Calculated properties

compound	space group	method	mean atomic volume [A^3/atom]	experimental value
Sc2WO6	P321, no. 150	r²SCANh	11.6	-
sulvanite-type copper vanadium telluride	P-43m, no. 215	DFT (r2SCAN)	25.8	-
Y4Al2O	I4/mmm, no. 139	DFT (r2SCAN)	24.1	-
copper manganese antimonide	F-43m, no. 216	DFT (r2SCAN)	18.8	-
CsCdInS3	Cmcm, no. 63	vdW-DF3-opt2	27.2	-
MgNiGe	P4/nmm, no. 129	DFT (PBEsol)	15.5	MgNiGe (Pnma): volume = 15.25 Å³/atom (293 K, diffraction)
CdAsP	I212121	hybrid DFT (HSE06)	23.9	-
Ba3Nb6Si4O26	P31m, no. 157	r²SCANh	14.1	Ba3Nb6Si4O26 (P-62m): volume = 14.19 Å³/atom (diffraction)
SrFe2O4	Cmc21	DFT (r2SCAN)	14.1	SrFe2O4 (P21/c): volume = 14.32 Å³/atom (diffraction)
ZnGaAl2	R3m	r²SCAN+rVV10	15.8	-
ScPtAs	F-43m, no. 216	DFT (r2SCAN)	19.2	-
LaAsO	Cmcm, no. 63	DFT (LDA)	18.9	-